When Th$_{2}$N$_{3}$H in P3m1 is calculated with HSE06, the calculated minimum direct band gap is 2.50 eV, the calculated fundamental gap including spin–orbit effects is 2.37 eV, the mass per unit volume is 9.92 g/cm³ and the signed distance to the hull of all other phases (positive above) is 33 meV atom⁻¹. When Th2N3H (monoclinic) is measured, the density is 9.88 g/cm³ (powder, directly measured, not X-ray).
We ran HSE06 on KTlSiSe$_{3}$ in C2/m and found that its calculated minimum direct band gap is 2.74 eV.
We ran r²SCAN+rVV10 on Ti3GeO8 in C222 and found that its calculated minimum direct band gap is 2.79 eV.
When BiTaO4 in Pnna is calculated with HSE06, the calculated minimum direct band gap is 4.47 eV. Measurements on BiTaO4 (P-1) find a band gap of 3.06 eV (powder, UV-vis diffuse reflectance).
We ran HSE06 on BaZrTeO$_{6}$ in P$\bar{3}$1c and found that its calculated minimum direct band gap is 4.71 eV, its mass per unit volume is 5.17 g/cm³ and its signed distance to the hull of all other phases (positive above) is 1 meV atom⁻¹.
When ZnTiNb$_{2}$O$_{8}$ in C2/c is calculated with r2SCAN, the calculated minimum direct band gap is 3.39 eV.
We ran HSE06 on CuBe$_{2}$GaSe$_{4}$ in I$\bar{4}$2m and found that its calculated minimum direct band gap is 2.82 eV, its calculated fundamental gap including spin–orbit effects is 2.66 eV, its mass per unit volume is 4.98 g/cm³ and its signed distance to the hull of all other phases (positive above) is 29 meV atom⁻¹.
We ran HSEsol on CsErZnTe3 in Cmcm (remark: 4f levels left out) and found that its calculated minimum direct band gap is 2.03 eV and its calculated fundamental gap including spin–orbit effects is 1.76 eV. In the lab, it shows a band gap of 2.12 eV (orthorhombic, approximate) and a band gap of 2.12 eV (approximate value).
We ran HSE06 on bismuth(III) selenite in P2$_{1}$/c and found that its calculated minimum direct band gap is 4.87 eV.
When GdRhTe in F$\bar{4}$3m is calculated with HSE06, the calculated minimum direct band gap is 0.98 eV.
We ran HSE06 on Sr5Nb4O15 in P-3c1 and found that its calculated minimum direct band gap is 4.50 eV, its calculated fundamental gap including spin–orbit effects is 4.46 eV, its mass per unit volume is 5.48 g/cm³ and its signed distance to the hull of all other phases (positive above) is -5 meV atom⁻¹. Experiment gives it a band gap of 4.04 eV (powder, diffuse reflectance onset). Experiment gives Sr5Nb4O15 (phase not stated) a density of 5.49 g/cm³ (from XRD lattice parameters).
When Nowotny–Juza lithium zinc arsenide is calculated with HSE06, the calculated minimum direct band gap is 1.59 eV. Experimentally, LiZnAs (F-43m) has a band gap of 1.51 eV.
When MgZn3O4 in Cm is calculated with HSE06, the calculated minimum direct band gap is 3.10 eV. In the lab, Mg0.25Zn0.75O (alloy, wurtzite, P63mc) shows a band gap of 3.8 eV (film, 300 K, optical absorption).
When Rb$_{2}$BaO$_{2}$ in P$\bar{3}$m1 is calculated with HSE06, the calculated minimum direct band gap is 2.83 eV.
We ran HSE06 on K$_{3}$InP$_{2}$ in Ibam and found that its calculated minimum direct band gap is 1.53 eV, its calculated fundamental gap including spin–orbit effects is 1.51 eV, its mass per unit volume is 2.57 g/cm³ and its signed distance to the hull of all other phases (positive above) is -28 meV atom⁻¹. Measurements on it find a density of 2.58 g/cm³ (orthorhombic, X-ray density).
When Cs$_{2}$Na$_{2}$IrO$_{4}$ in C2/m is calculated with r2SCAN, the calculated minimum direct band gap is 0.90 eV.
We ran HSE06 on Tb$_{2}$CF$_{2}$ in P$\bar{3}$m1 (remark: 4f levels left out) and found that its calculated minimum direct band gap is 1.98 eV.
We ran HSE06 on BaB$_{2}$Se$_{6}$ in Cmce and found that its calculated minimum direct band gap is 2.63 eV and its calculated fundamental gap including spin–orbit effects is 2.61 eV.
We ran HSE06 on titanium metaphosphate in Cc and found that its calculated minimum direct band gap is 3.10 eV.
We ran r²SCAN0 on Mg(BrO$_{3}$)$_{2}$·H$_{2}$O in P2$_{1}$/c and found that its calculated minimum direct band gap is 7.19 eV, its mass per unit volume is 2.99 g/cm³ and its signed distance to the hull of all other phases (positive above) is 186 meV atom⁻¹.
When ferric niobate in C2/m is calculated with HSE06, the calculated minimum direct band gap is 3.83 eV and the calculated fundamental gap including spin–orbit effects is 3.67 eV. Experiment gives FeNbO4 (phase not stated) an optical gap of 2.05 eV (indirect, photoelectrolysis quantum efficiency). Experiment gives FeNbO4 (alloy, Pbcn) a band gap of 2.08 eV (photoelectrochemical spectral response).
We ran HSEsol on In2TeS4 in I4/m and found that its calculated minimum direct band gap is 2.68 eV, its mass per unit volume is 4.51 g/cm³ and its signed distance to the hull of all other phases (positive above) is 50 meV atom⁻¹.
We ran HSE06 on PbCu$_{2}$O$_{2}$ in C2/c and found that its calculated minimum direct band gap is 1.91 eV, its mass per unit volume is 7.83 g/cm³ and its signed distance to the hull of all other phases (positive above) is 0 meV atom⁻¹. Experiment gives it a band gap of 1.7 eV (powder, optical measurement).
When OsAl$_{3}$ in P4$_{2}$/mnm is calculated with HSE06, the calculated minimum direct band gap is 1.44 eV.